DFT results

r²SCAN predicts that ScInSb2O8 (space group C2/c) has a mean atomic volume of 12 A^3/atom.
RPBE gives Ir(111) with a surface layer of Cu3Au (T = 400 °C, strain = +1.5%) a min. ΔE_ex with the 2nd layer of 1.19 eV and an adsorption energy of CO of -0.625 eV.
r²SCAN gives Ni2Cu5Zn4 (space group Immm, no. 71) a formation energy from the elements of -0.1 eV per atom.
r²SCAN+D4 gives ScOI (space group C2/m, no. 12) a formation energy from the elements of -2.8 eV per atom.
r²SCAN predicts that ZrPtAu (space group I4mm) has a total magnetic moment per atom of 0.0 μ_B/atom.
Our DFT code (PBEsol) gives (1Ge + 1P + 3H)/Si(001) in geometry 824159 an energy difference ΔE with respect to the starting configuration of -2.59 eV.
r²SCAN+U, scaled to measurement gives BaZnCl4 (space group Pbcn) an E_em(Mn²⁺) from r²SCAN+U of 1.99 eV.
Our DFT code (LDA, charged gate) predicts that Br|Si4|H with 4.5×10¹² electrons per cm² has a Stark contribution to the band-gap shift of 32 meV, a V_gate of 0.0181 V and a capacitance-equivalent oxide thickness of 1.58 nm.
Our DFT code (PBE-D3) gives the solid with formula unit InY[Ir(CN)6]2 a bulk modulus under hydrostatic strain of 32.6 GPa, a H2O binding energy (BE) of 37.4 kJ/mol and a density (calc.) of 2.35 g/cm³.
RPBE gives the (101) surface of MgZrIr2Sb2 (space group P-4m2, no. 115) a C adsorption energy (RPBE) of 2.85 eV.
r²SCAN predicts that NaGa4 (space group I4/mmm) has a volumetric mass density of 5.12 g/cm³, an E_hull (compound itself excluded from the hull) of -33 meV atom⁻¹, a cohesive energy of the solid of 2.67 eV per atom and a DOS at E_F of 0.18 per eV per atom.
r²SCAN+rVV10 predicts that CsYZn2Se4 (space group P-3m1, no. 164) (spin-unpolarized) has a volumetric mass density of 5.11 g/cm³ and a cohesive energy of the solid of 3.78 eV per atom.
r²SCAN gives Lu2ScB3O9 (space group C2/c, no. 15) a total magnetic moment per atom of 0.0 μ_B/atom.
r²SCAN+rVV10, against HSE06's band edges predicts that the point defect H_i in AsPSe3 (space group P21/c, no. 14) has a donor ionization energy of 1.29 eV, an interstitial hydrogen acceptor energy E_A − E_V of 1.02 eV and a trap depth of the deepest defect level, relative to the nearest band edge of 1.02 eV.
r²SCAN predicts that Tm3Cu4Si4 (space group Immm) has a mean atomic volume of 16 A^3/atom.
r²SCAN+U gives Ba2NiMnO6 (space group P-3m1, no. 164) a formation energy from the elements of -2.2 eV per atom.
r²SCAN predicts that MgPd2Ga (space group Fm-3m, no. 225) has a total magnetic moment per atom of 0.0 μ_B/atom.
r²SCAN+rVV10 gives the (10-10) surface of AlF3 (space group P6/mmm, no. 191) (alternative slab cut) (remark: may be polar) a surface energy of 2.8 J/m^2.
HSE gives Li2PdF4 (space group I4/m, no. 87) a calculated band gap of 4.1 eV.
r²SCAN+D4 predicts that Lu2HfO4I2 (space group P-3m1, no. 164) has a volumetric mass density of 8.53 g/cm³.
r²SCAN+rVV10 predicts that UTiO5 (space group C2/c) has a formation energy from the elements of -3.3 eV per atom.
r²SCAN (on a learned potential's structures, which DFT didn't relax again where its forces were small, with any size correction from that potential's own relaxations) predicts that tetragonal SrMoO4 (ion: H, by: interstitial, directions: 3) has a 3D migration barrier of interstitial H of 0.48 eV.
Our DFT code (PBE) predicts that Ag on MgS-capped GaAs(110) (cap thickness: 3 atomic layers) has a Φ_Bn of 1.41 eV, a base-10 logarithm of the density of mid-gap states of 12.49 per eV and cm² and an ideal work of separation of 0.880 J/m^2.
VASP (PBE) predicts that ⅔ NC + ⅓ CF3 on the Si face of 3C-SiC(111) at +3% strain (remark: counted from the hydrogen-terminated face) has an induced surface stress Δσ_s of -8.60 N/m.
r²SCAN+rVV10 gives NaBiO2 (space group C2/c, no. 15) a volumetric mass density of 7.25 g/cm³, an E_hull (compound itself excluded from the hull) of -34 meV atom⁻¹ and a cohesive energy of the solid of 3.87 eV per atom.
r²SCAN+rVV10 predicts that the (101) surface of Li2PdCl6 (space group Pnnm) has a VBM depth below vacuum (semi-local functional) of 7.83 eV and a CBM depth below vacuum (semi-local functional) of 6.08 eV.
r²SCAN+rVV10 gives CsInSiO4 (space group Imm2, no. 44) a m*_DOS,e of 0.48 m₀, a m*_e along the lightest axis of 0.48 m₀, a heaviest principal electron mass of 0.51 m₀, a vertical energy gap from the conduction band edge to the next band up of 2.51 eV, a valence-band DOS effective mass of 4.57 m₀ and a hole effective mass in the lightest direction of 2.69 m₀.
rev-vdW-DF2 predicts that Na2Zn3PdCl12 (space group P-31m) has a volumetric mass density of 3.16 g/cm³ and an E_hull (compound itself excluded from the hull) of 46 meV atom⁻¹.
r²SCAN+rVV10 predicts that CaPb(BO3)2 (space group R-3) has a formation energy from the elements of -2.4 eV per atom.
r²SCAN gives PdRhTe2 (space group Pmma, no. 51) a total magnetic moment per atom of 0.0 μ_B/atom.
VASP (PBEsol with hybrid band edges) predicts that GaSb grown in a hydrogen ambient (10^−1 bar, 700 °C, anion share 1) with Zn at a doping level of 10^18.6 cm⁻³ and given a post-growth anneal at 450 °C has a log10 of the hole concentration in cm⁻³ of 18.62, an acceptor ionization energy E_A of 0.0107 eV, a log10 of the compensating charge concentration in cm⁻³ of 16.06 and a supersaturation in energy terms of -0.891 eV.
a hybrid's calculation of manganese's light (HSE06 ΔSCF on r²SCAN+U's structure, scaled to measurement) predicts that MgCl2 (space group I-42d) has a Mn²⁺ photoluminescence (PL) energy of 2.32 eV.